Calculated properties

Al₈NP₇ (P4̄m2), under 6 GPa; DFT-r2SCAN (remark: without LO-TO splitting); highest optical phonon frequency at Γ: 593 cm^-1
NbMo₃ (P4/mmm); DFT-PBEsol (remark: without LO-TO splitting); highest optical phonon frequency at Γ: 274 cm^-1
ordered AlP₀.₂₅Sb₀.₇₅ (P3m1); DFT-r2SCAN (remark: without LO-TO splitting); highest optical phonon frequency at Γ: 419 cm^-1
Ga₃AlBAs₅ (R3m), lattice parameters set to Ga₃AlBP₅ values; DFT-PBEsol (remark: without LO-TO splitting); highest optical phonon frequency at Γ: 681 cm^-1
Ca3SiO (Imma); DFT-PBEsol (remark: without LO-TO splitting); highest optical phonon frequency at Γ: 388 cm^-1
Ga₅P₂AsBi₂ (C2); PET-OMat-S (machine-learned potential) (remark: without LO-TO splitting); highest optical phonon frequency at Γ: 323 cm^-1
BaGa₃Si (I4mm); PET-MAD-S 1.6 (machine-learned potential) (remark: without LO-TO splitting); highest optical phonon frequency at Γ: 277 cm^-1
SrInP (P3m1); DFT-PBEsol (remark: without LO-TO splitting); highest optical phonon frequency at Γ: 244 cm^-1
InGa₂SbN₄ (R3m); GFN1-xTB (tight binding) (remark: without LO-TO splitting); highest optical phonon frequency at Γ: 579 cm^-1
SiP (R3̄m), under 1.5 GPa; SevenNet-l3i5+D3(BJ) (machine-learned potential) (remark: without LO-TO splitting); highest optical phonon frequency at Γ: 512 cm^-1 [measured: SiP (Cmc21) at ambient pressure: highest zone-centre phonon 554 cm⁻¹ (polarised Raman)]
HfTiAu (P4/nmm); DFT-PBEsol (remark: without LO-TO splitting); highest optical phonon frequency at Γ: 300 cm^-1
Na2Ga2OSe3 (C2), +1% uniaxial strain along [010]; DFT-PBEsol (remark: without LO-TO splitting); highest optical phonon frequency at Γ: 603 cm^-1
Ta₂O₅ (Cmmm), under 9 GPa; DFT-HSE06 (remark: without LO-TO splitting); highest optical phonon frequency at Γ: 924 cm^-1
Ti₂Ni (I4/mcm); PET-OMat-S (machine-learned potential) (remark: without LO-TO splitting); highest optical phonon frequency at Γ: 306 cm^-1
Eu₂PdCuP₂ (P6̄m2); HISS (remark: without LO-TO splitting); highest optical phonon frequency at Γ: 326 cm^-1
MoPd6Zn (P4/mmm); DFT-HSE06 (remark: without LO-TO splitting); highest optical phonon frequency at Γ: 228 cm^-1
La4S2TeSeH4 (C2/m); DFT-PBEsol (remark: without LO-TO splitting); highest optical phonon frequency at Γ: 1080 cm^-1
Bi₃SbS₄Br₄ (P1), (100) biaxial strain, ε = +2.4%; HSE06+D3(BJ) (remark: without LO-TO splitting); highest optical phonon frequency at Γ: 335 cm^-1
Pb₃Sc₄O₉ (R3̄); DFT-PBEsol (remark: without LO-TO splitting); highest optical phonon frequency at Γ: 726 cm^-1
1T-TaS₂ (P3̄m1); HSE06+D3(BJ) (remark: without LO-TO splitting); highest optical phonon frequency at Γ: 400 cm^-1 [measured: TaS2 (2H, P63/mmc): highest zone-centre phonon 404 cm⁻¹ (single crystal, 300 K, Raman spectroscopy)]
2H-SnS₂ (P3̄m1), +2.4% uniaxial strain parallel to [112̄0]; rev-vdW-DF2 (remark: without LO-TO splitting); highest optical phonon frequency at Γ: 323 cm^-1 [measured: unstrained SnS2 (P-3m1): highest zone-centre phonon 339 cm⁻¹ (single crystal, room-temperature far-infrared reflectivity)]
Lu₂IrNi₃ (R3̄m), lattice parameters set to Sc₂IrNi₃ values; DFT-PBEsol (remark: without LO-TO splitting); highest optical phonon frequency at Γ: 341 cm^-1
Ca₂PtO₄ (Cmmm); DFT-r2SCAN (remark: without LO-TO splitting); highest optical phonon frequency at Γ: 544 cm^-1
PbMg5Se6 (C2/m); SevenNet-l3i5 (machine-learned potential) (remark: without LO-TO splitting); highest optical phonon frequency at Γ: 259 cm^-1